crystal	space group	system	functional	remark	result	experimental value
Cu2GaInSe4	I-4	-2.4% biaxial strain in the (001) plane	PBE0	doubtful: it includes the strain energy of another functional's geometry	energy relative to the unstrained cell 12.38 meV/atom	-
Sr2ZrRuO6	I4/m, No. 87	-1.6% biaxial strain in the (100) plane	PBEsol	-	net moment 0.20 μB per atom	-
LaGaBi2O6	R3	-	PBE	-	energy of formation -1.81 eV per atom	-
silver monobromide (AgBr)	Cmcm, No. 63	on the lattice of InBr	PBE	-	mean electron mass 0.24 electron masses	unstrained AgBr (Fm-3m): electron mass 0.282 mₑ (a polaron mass, not the bare band mass, by cyclotron resonance)
InAlN2	P3m1	-	SevenNet-l3i5 (machine-learned potential)	-	volume 13.3 Å³ per atom	-
Ba2SrTi3O9	Cmmm, No. 65	-	rigid-ion Morse (force field)	without LO-TO splitting	top optical phonon 694 cm⁻¹	-
LiSbTe2	R-3m, No. 166	-	r2SCAN+D3(BJ)	-	volume 27.8 Å³ per atom	-
lead(II) titanate (PbTiO3)	R3m, No. 160	-	r²SCAN	-	volume 12.4 Å³ per atom	PbTiO3 (P4mm): volume 12.62 Å³/atom (298 K, diffraction)
B2NP	R3m, No. 160	+1% biaxial strain in the (0001) plane	PBEsol	-	calculated band gap 0.19 eV	-
TaW3Si3Ge	Pmm2, No. 25	-1.6% biaxial strain in the (100) plane	LDA	-	density of states within about 0.2 eV of the Fermi level 0.544 states/eV per atom	-
LiTl2Bi3Se6	C2/m, No. 12	-	PET-OMat-S (machine-learned potential)	-	energy of formation -0.52 eV per atom	-
TiSiC2	P6_3mc, No. 186	-1.6% biaxial strain in the (11-20) plane	PBE	-	hole mass (harmonic mean over directions) 1.521 m_e; energy relative to the unstrained cell 7.150 meV/atom; mean in-plane stress, positive in tension -5.982 GPa	-
Cd3Ga2SnO8	Cm, No. 8	-	LDA	-	lattice constant a 18.00 Å; lattice constant b 3.316 Å; lattice constant c 5.892 Å; density 6.885 g/cm³; mean distance to the nearest neighbour 2.007 Å; β of the conventional cell 97.10 °	-
WMoN2	Imm2, No. 44	-1% uniaxial strain along [100]	PET-OMAD-S (machine-learned potential)	-	energy relative to the unstrained cell 1.176 meV/atom; uniaxial stress, positive in tension -3.829 GPa	-
Ga2Al2PSb3	Pm, No. 6	+2.25% biaxial strain in the (001) plane	PBE+D3	-	energy relative to the unstrained cell 9.492 meV/atom; mean in-plane stress, positive in tension 2.434 GPa	-
TiTaNbC3	P-3m1	P-3m1 order with 33% unlike pairs	PBE	-	density of states within about 0.4 eV of the Fermi level 0.314 states/eV per atom	-
Zr3CN2	C2/m, No. 12	+1.8% shear strain between [001] and [010]	r2SCAN+D3(BJ)	-	density of states within about 0.4 eV of the Fermi level 0.278 states/eV per atom	-
Hf2ZrTiO8	C2/m, No. 12	-2.25% biaxial strain in the (001) plane, other dimensions held	PBE	-	mean in-plane stress, positive in tension -11.88 GPa	-
GaVS2Se2	Pm, No. 6	+2.4% shear strain between [001] and [010]	PBE+D3(BJ)	doubtful	largest spin moment on one atom 0.335 μB	-
siderite (iron(II) carbonate)	R-3c, No. 167	-3% uniaxial strain along [1-100]	r²SCAN	-	net moment 0.80 μB per atom	-
VFeSb	F-43m	on the lattice of NbFeSb	PBEsol	-	hole mass (harmonic mean over directions) 1.137 m_e; shear modulus (Hill average) 45.76 GPa; Young's modulus (Hill average) 121.5 GPa; elastic constant C11 223.7 GPa; elastic constant C12 64.85 GPa	-
CoAg	Cmmm, No. 65	-	PBE	-	lowest optical phonon at the zone centre (negative if imaginary) -59.16 cm⁻¹	-
Cr2O3	R-3c	-1.5% uniaxial strain along [0001]	PBEsol	-	net moment 0.00 μB per atom	-
SnSi3C4	P-43m	+1% biaxial strain in the (111) plane, other dimensions held	mBJ+SOC	-	hole mass (harmonic mean over directions) 0.689 m_e	-